First-principles data

| Formula | Space group | Case | Functional | Remark | Result | experiment |
|---|---|---|---|---|---|---|
| PuAl$_{2}$ | Cmmm | - | optB86b-vdW | - | largest spin moment on one atom 4.763 μB | - |
| Co2P2O7 | C2/m | spins 120° spiral | HSE06 | - | largest spin moment on one atom 2.755 μB | - |
| LiFeBr$_{2}$I$_{2}$ | C2 | - | PBEsol+SOC | - | largest spin moment on one atom 3.584 μB; largest orbital moment on one atom, in size 0.098 μB | - |
| SnMn2F6 | P-31m | - | PBEsol+SOC | - | largest spin moment on one atom 4.545 μB; largest orbital moment on one atom, in size 0.002 μB | - |
| Tl2MnF4 | I4/mmm | - | PBEsol+U | - | largest spin moment on one atom 4.479 μB | - |
| HfTiVSe$_{6}$ | Cm | +3% axial strain along [010] at fixed cross-section | HSE06+D3(BJ) | - | largest spin moment on one atom 1.755 μB | - |
| AgCoF$_{4}$ | Cmmm | - | r2SCAN | - | largest spin moment on one atom 2.966 μB | - |
| InSnCrCl$_{6}$ | P3 | +4.5% [1$\bar{1}$00]/[11$\bar{2}$0] shear strain | vdW-DF-cx | - | largest spin moment on one atom 2.776 μB | - |
| VSn4S10 | P-3m1 | on the lattice of VSn4Se10 | HSEsol | - | largest spin moment on one atom 1.377 μB | - |
| Rb2MnH4 | I4/mmm | - | HSE06 | not the ground state | largest spin moment on one atom 3.879 μB | - |
| SrFeAlSe4 | P4/nbm | at 1 GPa | HSE06 | - | largest spin moment on one atom 3.844 μB | - |
| C$_{4}$H$_{12}$Br$_{4}$FeP | F$\bar{4}$3m | - | LDA | - | largest spin moment on one atom 3.622 μB | - |
| wolframite-type NiMoO$_{4}$ | P2/c | UUD spin structure | PBEsol | - | largest spin moment on one atom 1.405 μB; energy relative to the parallel start -41.98 meV per Ni atom | NiMoO4 (C2/m): ordered moment = 1.62 μB (for Ni, 1.5 K, neutron powder diffraction) |
| Sr$_{3}$RuFe$_{2}$O$_{9}$ | P$\bar{3}$m1 | +1% (11$\bar{2}$0) biaxial strain | HSE06 | - | largest spin moment on one atom 3.965 μB | - |
| MnSn$_{2}$O$_{2}$Cl$_{2}$ | C2/m | 120° magnetic spiral | rev-vdW-DF2 | - | largest spin moment on one atom 4.355 μB; energy relative to the parallel start -22.07 meV per Mn atom | - |
| MgMnO$_{2}$ | P2$_{1}$/m | - | mBJ | - | largest spin moment on one atom 4.467 μB | - |
| W$_{3}$VSe$_{8}$ | P$\bar{6}$m2 | +1.6% (10$\bar{1}$0) biaxial strain | r2SCAN+D3(BJ) | - | largest spin moment on one atom 1.088 μB | - |
| Pb$_{2}$FeTaO$_{6}$ | Pmm2 | +2% axial strain along [001] at fixed cross-section | mBEEF | not the ground state | largest spin moment on one atom 4.125 μB | unstrained Pb2FeTaO6 (alloy, R3m): ordered moment = 3.08 μB (for Fe, 10 K, neutron powder diffraction) |
| CrAs$_{2}$ | Pnnm | parallel (FM) spin order | LDA | - | largest spin moment on one atom 1.782 μB | - |
| CsK2NiF6 | P-1 | - | PBE+U | - | largest spin moment on one atom 1.010 μB | - |
| CeVO$_{4}$ | C2/c | keeping the CeNbO$_{4}$ lattice | SOGGA | - | largest spin moment on one atom 0.755 μB | - |
| SrMnIn$_{3}$ | Pm$\bar{3}$m | [001] axis strained uniaxially by +1% | PBEsol | - | largest spin moment on one atom 2.357 μB; energy relative to the unstrained cell 1.031 meV/atom; uniaxial stress, positive in tension 1.394 GPa | - |
| FePdSe4 | C2/m | spins up-up-down | rev-vdW-DF2 | - | largest spin moment on one atom 1.191 μB; density of states within about 0.4 eV of the Fermi level 0.705 states/eV per atom; spin polarisation near the Fermi level -14.85 % | - |
| Li$_{4}$Co$_{7}$O$_{16}$ | P2$_{1}$ | - | vdW-DF2 | - | largest spin moment on one atom 2.648 μB | - |
| CrAsSe | Pca2$_{1}$ | ↑↓↑↓ spin order | M06-SX | - | largest spin moment on one atom 3.335 μB; energy relative to the parallel start 73.04 meV per Cr atom | - |
| CoCrS2Br2 | - | sheet | r2SCAN | - | largest spin moment on one atom 2.991 μB | - |
| Ba$_{3}$NiO$_{4}$ | R$\bar{3}$c | +2% axial strain along [0001] at fixed cross-section | r2SCAN | - | largest spin moment on one atom 1.374 μB; energy relative to the unstrained cell 1.870 meV/atom; uniaxial stress, positive in tension 1.918 GPa | - |
| ludlamite (H$_{8}$Fe$_{3}$P$_{2}$O$_{12}$) | - | - | r2SCAN | - | largest spin moment on one atom 3.546 μB | ordered moment = 4.6 μB (for Fe, neutron diffraction) |
| C$_{12}$H$_{20}$CoN$_{2}$O$_{12}$ | C2/m | under 0.5 GPa | HSE06 | - | largest spin moment on one atom 2.767 μB | - |
| Zn2CrS4 | Fmm2 | - | LDA | - | largest spin moment on one atom 1.982 μB | - |
| Na$_{2}$OsCl$_{6}$ | R$\bar{3}$ | - | r2SCAN+rVV10 | - | largest spin moment on one atom 1.343 μB | - |
| PbMnZnF6 | P312 | - | mBEEF | - | largest spin moment on one atom 4.636 μB | - |